{"formula": "La₃BiO₆", "sg": "P2₁/c", "xc": "r2SCAN meta-GGA", "volume [Å³/atom]": 18}
{"formula": "RbGa(SeO₄)₂", "sg": "P321", "xc": "r2SCAN+rVV10", "volume [Å³/atom]": 15}
{"formula": "eta-carbide-type Ti₃Zn₃O", "xc": "r2SCAN meta-GGA", "volume [Å³/atom]": 13}
{"formula": "CuGePS", "sg": "R3m", "xc": "HSE06 hybrid DFT", "volume [Å³/atom]": 19}
{"formula": "Mg₄ZrN₄", "sg": "P-1", "xc": "r2SCAN+rVV10", "volume [Å³/atom]": 13}
{"formula": "dysprosium oxide telluride", "sg": "I4/mmm", "xc": "r2SCAN meta-GGA", "volume [Å³/atom]": 19, "experiment": "volume = 19.09 Å³/atom (diffraction)"}
{"formula": "Hf3B4", "sg": "Immm", "xc": "r2SCAN meta-GGA", "volume [Å³/atom]": 12}
{"formula": "Sr₃Al₃N₅", "sg": "P-1", "xc": "r2SCAN meta-GGA", "volume [Å³/atom]": 15}
{"formula": "Bi₄Ru₆O₁₉", "sg": "R3", "case": "no spin", "xc": "r2SCAN meta-GGA", "volume [Å³/atom]": 12}
{"formula": "Al₂Sn₂O₇", "sg": "C2/c", "xc": "r2SCAN+rVV10", "volume [Å³/atom]": 13}
{"formula": "AgCuMgSiTe₄", "sg": "I-4", "xc": "r2SCAN+rVV10", "volume [Å³/atom]": 29}
{"formula": "YCu6O8I", "sg": "Fm-3m", "xc": "r2SCAN meta-GGA", "volume [Å³/atom]": 12}
{"formula": "Ca₂Pd₃Bi₄", "sg": "I4/mmm", "xc": "GGA-PBEsol", "volume [Å³/atom]": 25}
{"formula": "Gd₂HfO₅", "sg": "Cmcm", "xc": "r2SCAN meta-GGA", "volume [Å³/atom]": 16}
{"formula": "Ca2AlGe", "sg": "Amm2", "xc": "r2SCAN meta-GGA", "volume [Å³/atom]": 26}
{"formula": "CaB2C6", "sg": "Fmm2", "xc": "HSE06 hybrid DFT", "volume [Å³/atom]": 11}
{"formula": "Hf₅ZnSb₃", "sg": "P6₃/mcm", "xc": "r2SCAN+rVV10", "volume [Å³/atom]": 20}
{"formula": "Ca3GaAs3", "sg": "Pnma", "xc": "r2SCAN meta-GGA", "volume [Å³/atom]": 25}
{"formula": "Mg₂SnGeP₄", "sg": "I-4", "xc": "r2SCAN+rVV10", "volume [Å³/atom]": 23}
{"formula": "Sr2Ir2In", "sg": "C2/c", "xc": "r2SCAN meta-GGA", "volume [Å³/atom]": 25}
{"formula": "Y4C2Cl5", "sg": "C2/m", "case": "no spin", "xc": "r2SCAN meta-GGA", "volume [Å³/atom]": 22}
{"formula": "Cd₆RhO₈", "sg": "Fm-3m", "xc": "r2SCAN meta-GGA", "volume [Å³/atom]": 13}
{"formula": "Ba₃ThSe₇", "sg": "Imm2", "xc": "r2SCAN+rVV10", "volume [Å³/atom]": 32}
{"formula": "ZrTa5C6", "sg": "C2/m", "xc": "r2SCAN meta-GGA", "volume [Å³/atom]": 11}
{"formula": "TiCo₄Ga₃", "sg": "I4/mmm", "xc": "r2SCAN meta-GGA", "volume [Å³/atom]": 12}
{"formula": "NaCa₃RuO₆", "sg": "R-3c", "xc": "r2SCAN meta-GGA", "volume [Å³/atom]": 12}
{"formula": "Rh₄In₃Ga", "sg": "Im-3m", "xc": "r2SCAN+rVV10", "volume [Å³/atom]": 16}
{"formula": "KGd₂AgS₄", "sg": "Cmcm", "xc": "r2SCAN meta-GGA", "volume [Å³/atom]": 25}
{"formula": "Mo₃Cr", "sg": "Fm-3m", "xc": "r2SCAN meta-GGA", "volume [Å³/atom]": 15}
{"formula": "alpha-TeO2", "sg": "P41212", "xc": "HSE06 hybrid DFT", "volume [Å³/atom]": 15, "experiment": "volume = 14.66 Å³/atom (diffraction)"}
{"formula": "FeCo₅Ga₂", "sg": "R-3m", "xc": "r2SCAN meta-GGA", "volume [Å³/atom]": 12}
{"formula": "AgCdInPo3", "sg": "Cm", "xc": "r2SCAN meta-GGA", "volume [Å³/atom]": 38}